[LDA] Zr3Si5C8 (P-4): mean atomic volume = 12.1 Å³ per atom
[PET-OMat-S (machine-learned potential)] Ge5Si (P3m1): mean atomic volume = 23.2 Å³ per atom
[PBEsol] Hf₂ZrTiO₈ (P4̄2m), uniaxially strained by -1% along [110]: mean atomic volume = 10.6 Å³ per atom
[PBE+D3(BJ)] Al₄SeS₃ (P3m1): mean atomic volume = 22.1 Å³ per atom
[LDA] Ga₃PAsSb (P3m1), ε_biax = +0.75% in the (0001) plane: mean atomic volume = 23.4 Å³ per atom
[PBEsol] Li2CuBr3 (P-3m1): mean atomic volume = 19.5 Å³ per atom
[PBEsol] CdZnO₂ (P3m1), at 5 gigapascals: mean atomic volume = 13.3 Å³ per atom
[PBE+D3(BJ)] BePbN2 (P-6m2): mean atomic volume = 14.4 Å³ per atom
[Stillinger-Weber (force field)] Cd₃ZnTe₄ (P4̄3m): mean atomic volume = 32.5 Å³ per atom
[PBE] rocksalt cesium chloride, at 4 gigapascals: mean atomic volume = 36.3 Å³ per atom [experiment: CsCl (Fm-3m) at ambient pressure: volume 43.24 Å³/atom (diffraction)]
[PET-MAD-S 1.6 (machine-learned potential)] Sc₄InN₅ (Immm), ε_biax = -0.8% in the (010) plane: mean atomic volume = 11.4 Å³ per atom
[PBE+U] Ni₃TlO₄ (I4/m): mean atomic volume = 13.3 Å³ per atom
[PBEsol] V₆FeNi (Pm3̄): mean atomic volume = 12.1 Å³ per atom
[SevenNet-0 (machine-learned potential)] pyrochlore Y2Hf2O7 (Fd-3m), +1% uniaxial strain along [001]: mean atomic volume = 13.3 Å³ per atom
[MACE-MPA-0 (machine-learned potential)] Zr₂TiSiO₈ (Cmm2): mean atomic volume = 11.2 Å³ per atom
[CHGNet 0.3.0 (machine-learned potential)] SrCaCu₂O₄ (I4/mmm), ε_biax = +0.5% in the (001) plane: mean atomic volume = 12.9 Å³ per atom
[SevenNet-0+D3(BJ) (machine-learned potential)] barium peroxide (BaO₂) (Pnma): mean atomic volume = 17.1 Å³ per atom [experiment: BaO2 (I4/mmm): volume 16.33 Å³/atom (diffraction)]
[PBE] RhCo (R3̄m): mean atomic volume = 12.8 Å³ per atom
[PET-OMat-S (machine-learned potential)] beta-germanium nitride (P6₃/m), initialized in the P63/m phase: mean atomic volume = 12.7 Å³ per atom
[r2SCAN] A-lanthanum oxide, ε_biax = +1.6% in the (0001) plane: mean atomic volume = 16.6 Å³ per atom [experiment: unstrained La2O3 (Ia-3): volume 18.62 Å³/atom (diffraction)]
[PBEsol] Nb₄MoN₅ (R3̄m): mean atomic volume = 10.4 Å³ per atom
[PBEsol] YInN₂ (P2₁/m), ε_biax = +3% in the (010) plane: mean atomic volume = 14.0 Å³ per atom
[LDA] Ag₂Na₂PF (P4mm), at 10 gigapascals: mean atomic volume = 14.4 Å³ per atom
[PBE+D3] Cd5ZnSe6 (P-3m1): mean atomic volume = 22.5 Å³ per atom